Calculated properties

compound  symmetry  system  functional  remark  result  observed
Bi₂Sb₂SeTe₅  P2/m  -  rev-vdW-DF2  -  calculated band gap 0.00 eV  -
stannite Cu2CdGeSe4  I-42m  Rh substituting for Cd, 1 in 5  r2SCAN  -  substitutional energy 1.86 eV  -
FrCsAu₆Se₄  C2/m  -  PBEsol  -  formation energy from the elements -0.39 eV atom⁻¹  -
Ca₅Au₂  C2/c  -  r2SCAN+D3(BJ)-ATM  -  formation energy from the elements -0.57 eV atom⁻¹  -
Ti₃Zr₂C₂N₃  C2/m  -  r2SCAN  -  minimum distance between any two atoms 2.137 Å  -
hexagonal W₂N₃  -  atomically thin sheet, 2 layers  vdW-DF3-opt2  -  cleavage energy 0.47 J/m2  -
Sc₄IrZn₃  P4/mmm  neutral Zn vacancy (site 1 of 3), 32-atom cell, from the pure elements  r2SCAN  -  E_f 1.52 eV  -
CaNi₄Au₈  C2/m  Ga on the Au site (14-fold site), 1 in 16  r2SCAN  -  cell parameter a 10.34 Å; unit-cell edge length b 9.033 Å; c lattice constant 5.228 Å; average nearest-neighbor distance at the 14-coordinate dopant site 2.954 Å; volume change per atom -0.351 %  -
La₄IrSe₂S  P2/m  neutral Ir vacancy, 32-atom cell, from the pure elements  r2SCAN  -  E_f 1.99 eV  -
LaRhSi  P2₁3  -  rMS-RPBEl  -  electronic DOS in a window of about ±0.4 eV centered on the Fermi energy 0.440 states/eV per atom  -
Ru₃Rh  Imm2  (100) surface, 8.1 Å film  SOGGA  doubtful: it includes the strain energy of another functional's geometry  surface energy per unit area 3.86 J/m2  -
YAgS₂  P3m1  neutral S on the Ag site, 36-atom cell  r2SCAN  doubtful: a label or description may not fit the structure that was computed  total magnetic moment per cell 0.981 μB; maximum atom-resolved spin moment 0.152 μB  -
Ba4CoNi3Ga8  Cm  -  PET-OMat-S (machine-learned potential)  -  modulus of rigidity (Hill average) 20.61 GPa; Hill-averaged Young's modulus 53.61 GPa; ω_max(Γ) of the simulation cell 221.5 1/cm; enthalpy of mixing ΔH_mix from the Cmcm end members BaNiGa₂ and BaCoGa₂ -0.926 meV per atom; Poisson's ratio νH in the Hill approximation 0.301; longitudinal sound speed in the polycrystalline material 3.419 km s⁻¹  -
BaY₂NiO₅  Immm  -  PBEsol+DMFT  not the ground state  calculated band gap 2.55 eV  band gap = 2.3 eV (photoemission and inverse photoemission)
In₇GaP₇As  Pm  neutral In vacancy (site 4 of 7), 32-atom cell, from the pure elements  LDA  doubtful: it includes the strain energy of another functional's geometry  E_f 3.76 eV  -
K₃Na₃Cd₃Sn₂PbS₁₂  C2  -  PET-OMAD-S (machine-learned potential)  -  ω_max(Γ) of the simulation cell 357.2 1/cm; enthalpy of mixing ΔH_mix from the I-4 end members KNaCdSnS₄ and KNaCdPbS₄ 0.524 meV per atom  -
NbMo₄SSe₉  -  atomically thin sheet  HSE06  -  electronic DOS in a window of about ±0.4 eV centered on the Fermi energy 0.294 states/eV per atom  -
LaYPd₂In₄  Amm2  (010) surface, 4.6 Å film  MACE-MPA-0 (machine-learned potential)  -  surface energy per unit area 0.90 J/m2  -
TaGe₂  P6₂22  Ni on the Ge site (site 2 of 2), 5.56% Ni  r2SCAN+SOC  -  electronic DOS in a window of about ±0.4 eV centered on the Fermi energy 0.314 states/eV per atom  -
Cd₅ZnS₃Te₃  Cm  Hg on the Cd site (site 2 of 5), 1 in 15  rev-vdW-DF2  doubtful: it includes the strain energy of another functional's geometry  substitutional energy 0.93 eV  -
Li3As  Immm  -  MACE-MPA-0 (machine-learned potential)  -  volume 14.6 Å³/atom  Li3As (P63/mmc): volume = 16.27 Å³/atom (diffraction)
LaCoH6  R-3m  Ba substituting for La, 1 in 4  PBEsol  -  total magnetic moment per cell 1 μB; maximum atom-resolved spin moment 0.238 μB  -
Ba₂SrIn  P4/mmm  -  PET-MAD-S 1.6 (machine-learned potential)  -  modulus of rigidity (Hill average) 8.70 GPa; Hill-averaged Young's modulus 21.23 GPa; second-order elastic constant C11 25.90 GPa; second-order elastic constant C12 6.23 GPa; second-order elastic constant C13 9.47 GPa; second-order elastic constant C33 14.49 GPa  -
Pd₂Au₂Cu  C2/m  (110) surface, 7.1 Å film  PBEsol  -  surface energy per unit area 1.70 J/m2  -
In2GaSb3  P21  Al substituting for Ga, 1 in 4  r2SCAN+D3(BJ)-ATM  doubtful: it includes the strain energy of another functional's geometry  substitutional energy -0.10 eV  -
Al₂Te₂ClBr  Cm  neutral Br self-interstitial, 36-atom cell, from the pure elements  MACE-MPA-0 (machine-learned potential)  doubtful: it includes the strain energy of another functional's geometry  E_f 0.51 eV  -
TiNiSnS₃  P2₁/m  -  vdW-DF2  -  formation energy from the elements -0.89 eV atom⁻¹  -
MnPt₄Co₂Ni₂  Immm  -  SevenNet-0 (machine-learned potential)  -  B0 201 GPa  -
Sn₂AsTe  P-3m1  neutral Sn vacancy (next to 6 Te), 36-atom cell, from the pure elements  MACE-MPA-0 (machine-learned potential)  -  E_f 0.57 eV  -
Rb₂Cu₂TiTe₄  C222  Sb on the Te site, 1 in 16  PBEsol  doubtful: the moment doesn't fit the electron count, so bands are partly filled on this k-mesh  total magnetic moment per cell 0.771 μB; maximum atom-resolved spin moment 0.129 μB  -
PdNi₂P  Cmcm  (001) surface, 6.5 Å film  PBEsol+DMFT  -  highest long-lived on-site d-electron moment in the paramagnetic (PM) phase 0.099 μB; maximum instantaneous local moment of a d shell 0.998 μB; quasiparticle mass renormalisation 1.405  -
Hf₃Zr₃GaBi₂  P-62m  neutral Hf on the Zr site, 27-atom cell, from the pure elements  PET-OMat-S (machine-learned potential)  -  E_f 0.42 eV  -